First-principles data

crystal & symmetry & system & observed & theory & result \\
\hline
Hf$_2$TiSnO$_8$ & Immm & - & - & DFT-PBEsol & cell length a 6.300 Å; lattice parameter b 6.686 Å; c-axis lattice parameter 6.741 Å \\
gold(I) bromide (AuBr) & P4$_2$/ncm & - & a = 4.296, c = 12.146 Å (diffraction); AuBr (phase not stated): density 7.9 g/cm³ & r2SCAN+D3(BJ) & cell length a 4.196 Å; c-axis lattice parameter 12.49 Å; calculated density 8.365 g/cm^3; mean nearest-neighbour distance 2.473 Å; mean interlayer spacing ⟨d⟩ 6.244 Å \\
NbWSi$_4$ & Cmmm & - & - & DFT-PBEsol & cell length a 4.566 Å; lattice parameter b 7.987 Å; c-axis lattice parameter 4.567 Å; calculated density 7.759 g/cm^3; mean nearest-neighbour distance 2.642 Å; minimum distance between any two atoms 2.642 Å \\
CrFeB$_4$ & P$\bar{6}$m2 & - & - & DFT-PBEsol & cell length a 2.778 Å; c-axis lattice parameter 6.941 Å \\
InGa$_3$Se$_2$S$_2$ & P3m1 & As-for-S substitution (As$_{S}$) (next to 3 In), 1 of 8 replaced & - & PBE+D3(BJ) & cell length a 3.773 Å; c-axis lattice parameter 15.69 Å; mean distance between the dopant and its 3 nearest neighbours 2.587 Å; ΔV/V (per-atom volumes) 0.042 % \\
Zn$_2$STe & R3m & - & - & DFT-PBEsol & cell length a 4.042 Å; c-axis lattice parameter 19.83 Å \\
Sn$_2$Ge$_2$SeTe$_3$ & Pm & - & - & rev-vdW-DF2 & cell length a 4.572 Å; lattice parameter b 4.272 Å; c-axis lattice parameter 11.92 Å; calculated density 6.021 g/cm^3; mean nearest-neighbour distance 2.811 Å; β (conventional cell) 90.91 degrees \\
Ga$_2$CS & R3m & - & - & PBE+D3(BJ) & cell length a 3.515 Å; c-axis lattice parameter 18.39 Å \\
rock-salt lead telluride & - & - & a = 6.454 Å (fcc, 298 K), density 8.16 g/cm³ (300 K) & DFT-PBE & cell length a 6.568 Å; calculated density 7.848 g/cm^3; mean nearest-neighbour distance 3.284 Å; average distance from Te to its 6 nearest neighbors 3.284 Å \\
ScAgBr4 & P2/m & - & - & PBE+D3(BJ) & cell length a 6.203 Å; lattice parameter b 3.893 Å; c-axis lattice parameter 7.006 Å; calculated density 4.638 g/cm^3; mean nearest-neighbour distance 2.681 Å; β (conventional cell) 91.20 degrees \\
PtPdGeSi & Pm & Fe substituting for Pt (site 2 of 2), 1 in 8 & - & DFT-PBEsol & cell length a 5.642 Å; lattice parameter b 3.530 Å; c-axis lattice parameter 6.074 Å; mean distance between the dopant and its 10 nearest neighbours 2.605 Å; ΔV/V (per-atom volumes) -1.620 % \\
Zr$_3$VC$_4$ & Pm$\bar{3}$m & Ta-for-vanadium substitution (Ta$_{V}$), 1 of 4 replaced & - & DFT-r2SCAN & cell length a 4.610 Å; mean distance between the dopant and its 6 nearest neighbours 2.310 Å; ΔV/V (per-atom volumes) 0.797 % \\
Si & I-43m & Ga substituting for Si (site 2 of 4), 1 in 46 & - & DFT-PBE & cell length a 10.12 Å; mean distance between the dopant and its 4 nearest neighbours 2.443 Å; ΔV/V (per-atom volumes) 0.449 % \\
RuPdSi4 & R-3m & - & - & DFT-PBE & cell length a 4.029 Å; c-axis lattice parameter 20.09 Å \\
rock-salt HfN & Fm-3m & W substituting for Hf, 12.5% W & - & DFT-PBE & cell length a 4.510 Å; mean distance between the dopant and its 6 nearest neighbours 2.284 Å; ΔV/V (per-atom volumes) -1.581 % \\
WMo3S4Te4 & P3m1 & Re substituting for Mo (site 1 of 3), 1 in 9 & - & rVV10 & cell length a 3.404 Å; c-axis lattice parameter 26.57 Å; mean distance between the dopant and its 6 nearest neighbours 2.586 Å; ΔV/V (per-atom volumes) -0.076 % \\